Simulation summary

r²SCAN run on Ag4PtAu (P-3m1, no. 164), 2/2 SL finished: formation enthalpy = 0.0 eV per atom
OFR2 run on Y2ScGaC (P4/mmm, no. 123) (remark: doubtful: it includes the strain energy of another functional's geometry) finished: formation enthalpy = -0.6 eV per atom
GGA-PBEsol run on TiHfCN (C2/m, no. 12) finished: formation enthalpy = -1.4 eV per atom
HSE run on Sc2TaNbN4 (R3m, no. 160), 2/2 SL finished: formation enthalpy = -1.7 eV per atom
GGA-PBEsol run on cubic perovskite LaAlO3 finished: formation enthalpy = -3.4 eV per atom; vs measured: La2Al2O6 (R-3c): formation enthalpy -3588 kJ/mol (298 K)
r²SCAN run on Pd4TeS (P-6m2), 1 + 1 superlattice finished: formation enthalpy = -0.2 eV per atom
r²SCAN run on NbMoW6 (Pmmm, no. 47), 1/1 SL finished: formation enthalpy = 0.0 eV per atom
WC run on Ag2CuNi (Cmmm, no. 65), 1/1 SL finished: formation enthalpy = 0.2 eV per atom
PET-OMat-S (machine-learned potential) run on CrCu2In (Fm-3m, no. 225) finished: formation enthalpy = 0.2 eV per atom
r²SCAN run on AlB2-type NbB2 (P6/mmm) finished: formation enthalpy = -0.8 eV per atom; vs measured: formation enthalpy -181 kJ/mol (298 K, direct synthesis calorimetry)
r²SCAN run on Rb2MnCl4 (I4/mmm, no. 139) (remark: not the ground state) finished: formation enthalpy = -2.0 eV per atom
TM run on Sc3Hf (P21/m) (remark: doubtful: it includes the strain energy of another functional's geometry) finished: formation enthalpy = 0.0 eV per atom